Simulation summary

CaFeF<sub>6</sub> (P-1) by r²SCAN+U => atomic volume 13.8 Å³/atom
Sr<sub>2</sub>AlSbO<sub>6</sub> (P6<sub>3</sub>mc) by r2SCAN meta-GGA => net magnetic moment μ 0.00 μB/atom
BiPO<sub>4</sub> (bismuth(III) phosphate) (P2<sub>1</sub>/m) by HSE06 hybrid DFT => atomic volume 13.9 Å³/atom [lab value: volume = 13.44 Å³/atom (diffraction)]
Ba3Mn2Sb2F4 (I4/mmm) by DFT (PBE) => theoretical density 5.44 g/cc, cohesive energy E<sub>c</sub> 4.46 eV per atom
CsAgCl<sub>2</sub> (Cmme) by r2SCAN meta-GGA => ΔH<sub>f</sub> -1.42 eV per atom
MgP<sub>4</sub> (magnesium tetraphosphide) (P2<sub>1</sub>/c) by HSEsol => ΔH<sub>f</sub> -0.38 eV per atom
PdPb3 (Cmce) by r2SCAN meta-GGA => ΔH<sub>f</sub> -0.18 eV per atom
CsVF<sub>3</sub> (R-3m) by HSE06 hybrid DFT => ΔH<sub>f</sub> -3.10 eV per atom
KPt<sub>2</sub>ScS<sub>6</sub> (P-31m) by HSE06 hybrid DFT => calculated VBM–CBM gap 2.44 eV
MnSe (manganese(II) selenide) (P6<sub>3</sub>/mmc) by DFT (PBE) => ΔH<sub>f</sub> -0.34 eV per atom [lab value: MnSe (Fm-3m): formation enthalpy = -154.81 kJ/mol, or -0.80224 eV/atom]
Cs<sub>2</sub>MnO<sub>3</sub> (C2/m) by r2SCAN meta-GGA => calculated VBM–CBM gap 1.13 eV
NaCr<sub>5</sub>Se<sub>8</sub> (P-1) by r2SCAN meta-GGA => net magnetic moment μ 1.07 μB/atom